formula	space group	case	measured	method	remark	result
AgCu5	R32	-	-	PET-OMAD-S (machine-learned potential)	-	lowest zone-centre optic mode frequency (negative when imaginary) 91.81 1/cm
tetragonal ZrAgGa	I4mm, tetragonal	-	-	DFT (r2SCAN)	-	basal-plane ρ_e-ph at 300 K 14.88 micro-ohm cm; c-axis resistivity due to electron-phonon scattering at 300 K 23.25 micro-ohm cm; λ_ep 0.253; electron mean free path at 300 K 10.53 nm
Zr3N2	R-3m	+2.4% uniaxial strain along [1-100]	-	hybrid DFT (HSE06)	-	cell volume per atom 14.6 Å3/atom
rhombohedral Ga₄NP₂As	R3m, rhombohedral	-	-	GFN1-xTB (tight binding)	without LO-TO splitting	highest-frequency Γ mode without LO–TO splitting 446 1/cm
rhombohedral K₃NbSeTe₃	R3m, rhombohedral	-	-	r2SCAN+D3(BJ)	-	average high-frequency dielectric constant 4.949; polarization-averaged long-wavelength refractive index 2.224
SrCa3P2	R-3m	-	-	rev-vdW-DF2	-	density of states within about 0.4 eV of the Fermi energy 0.526 states/eV per atom; maximum zone-centre phonon frequency ω_max of the modelled cell 280.8 1/cm; energy relative to the composition-weighted average of Sr₂P and Ca₂P in their R-3m forms 1.949 meV atom⁻¹
trigonal GeBi₄STe₆	P-3m1, trigonal	-	-	optPBE-vdW	-	cell volume per atom 33.7 Å3/atom
rock-salt CsF	Fm-3m	+1.6% uniaxial strain along [001]	CsF (Fm-3m): highest zone-centre phonon = 127 cm⁻¹ (film, far-infrared transmission)	DFT (PBEsol)	without LO-TO splitting	highest-frequency Γ mode without LO–TO splitting 122 1/cm
CoN	F-43m	-	a = 4.297 Å (zincblende)	DFT (r2SCAN)	-	crystallographic density D_x 6.447 g/cm^3; mean distance to the closest neighbouring atom 1.827 angstrom; a-axis length 4.220 angstrom; ⟨d_NN⟩ (Co site, 4-fold coordination) 1.827 angstrom
L12 Ni3Sn	Pm-3m	-	volume = 13.03 Å³/atom (diffraction)	DFT-LDA	-	cell volume per atom 12.0 Å3/atom
triclinic ZnInGaSe₂STe	P1, triclinic	-	-	SOGGA	doubtful: it includes the strain energy of another functional's geometry	formation enthalpy -0.49 eV/atom
monoclinic Cs₃RbAu₂As₂	Pm, monoclinic	-	-	vdW-DF-cx	-	reciprocal of the direction-averaged inverse hole effective mass 1.063 m_e
NaCl-type magnesium selenide	-	at 3 GPa	MgSe (zinc blende, F-43m) at ambient pressure: band gap = 4.05 eV (300 K)	PBE0	-	computed electronic band gap 3.45 eV
tetragonal Ga₂PN	P4/mmm, tetragonal	+2.4% biaxial strain in the (001) plane, other dimensions held	-	DFT (PBEsol)	-	density of states within about 0.2 eV of the Fermi energy 0.479 states/eV per atom; average v_F 5.116 10⁵ m/s; strain energy 14.26 meV atom⁻¹; average of the two in-plane principal stresses (tension taken as positive) 6.487 GPa
MgTaCo2	P4/mmm	+1.6% biaxial strain in the (001) plane	-	r2SCAN+rVV10	-	computed electronic band gap 0.00 eV
tetragonal ordered Hg₀.₈Zn₀.₂S	I-4m2, tetragonal	+0.5% uniaxial strain along [100]	-	DFT (r2SCAN)	-	cell volume per atom 24.6 Å3/atom